- Li2ScAg11B4 (space group P-3m1): GGA-PBEsol cell volume per atom 14.3 A^3/atom
- Pd3S(001) surface (space group Cmcm): GGA-PBEsol E_surf 1.13 J m⁻²
- LaN (space group R3m): optB86b-vdW E_form -1.49 eV/atom; vs expt.: LaN (Fm-3m): formation enthalpy = -71.5 kcal/mol, or -1.55 eV/atom (298 K)
- tetragonal zircon bismuth vanadate (space group I41/amd): r2SCAN+U cell volume per atom 14.3 A^3/atom; vs expt.: volume = 14.63 Å³/atom (diffraction)
- Zr4MoTc7 (space group P-3m1): GGA-PBEsol cell volume per atom 16.8 A^3/atom
- YTaIr2Sb2 (space group Pmn21): r²SCAN cell volume per atom 21.5 A^3/atom
- (PH2F2)(BF4) (space group P1): the Bethe-Salpeter equation for an X-ray absorption spectrum (on r2SCAN's bands) X-ray absorption cross section at the first maximum of the phosphorus K edge from the Bethe–Salpeter equation 0.63 Mb
- Nd3ON2 (space group P-3m1): r²SCAN minimum plasma frequency over polarization directions 3.00 eV, intermediate principal plasma energy normalized to the largest 1, solar absorptance of a flat surface 46 %, luminous transmittance in daylight (10 nm film) 94 %, plasmonic quality factor −ε1/ε2 at 633 nm 0.83, 633 nm reflectivity 37 %
- Ag3CuZnBeSi2Se7S (space group P1): r²SCAN crystal density 5.20 g/cm^3, formation energy with respect to competing phases 37 meV per atom, cohesive energy per atom 3.47 eV/atom
- GaSbTe (space group Pnma): HSE theoretical minimum direct energy gap 1.71 eV
- tetraindium tritelluride (space group R-3m): r²SCAN spin polarization of the current (negative for minority spin) 0.00 %, smallest unscreened plasma frequency for any polarisation direction 4.41 eV, largest principal value of the plasma frequency tensor 5.09 eV, resistivity–MFP product 16.6 10⁻¹⁶ Ω m², resistivity × electron MFP, best axis 15.5 10⁻¹⁶ Ω m², resistivity × electron MFP, worst axis 19.1 10⁻¹⁶ Ω m²
- MgAlSiP3 (space group Cc): r²SCAN theoretical band-gap energy 1.64 eV
- Zr2S3Cl (space group R-3m): r2SCAN, from the Fermi surface mean plasma frequency 2.51 eV
- LiCaBr5 (space group Pnma): r²SCAN bulk elastic modulus 13 GPa
- thorium disilicide (space group P6/mmm): r2SCAN, from the optical spectrum intraband plasma frequency 5.54 eV
- Sc5SiSe4 (space group I4/m): r²SCAN bulk elastic modulus 83 GPa
- ordered Cd0.5Zn0.5S (space group P-4m2): r2SCAN+rVV10 modulus of rigidity 23 GPa, Young's modulus (Y) 63 GPa
- La3BiThSbHO3 (space group Pmm2): r²SCAN theoretical minimum direct energy gap 0.07 eV
- ZrSnO3 (space group R3m): HSE06, on the structure from r2SCAN ion-clamped dielectric constant from the HSE06 hybrid functional 5.03
- CaHfNi2Sb2 (space group P-4m2): r²SCAN crystal density 8.06 g/cm^3, formation energy with respect to competing phases 0 meV per atom, cohesive energy per atom 4.57 eV/atom
- Pt2SnO6 (space group P21/c): HSE theoretical band-gap energy 2.15 eV
- Li3LaAt6 (space group C2/m): HSE theoretical band-gap energy 3.50 eV
- Pa3C (space group Immm), (010) surface: r2SCAN+rVV10 E_surf 1.83 J m⁻²
- KAu5(20-21) surface (space group P6/mmm): r²SCAN E_surf 0.74 J m⁻²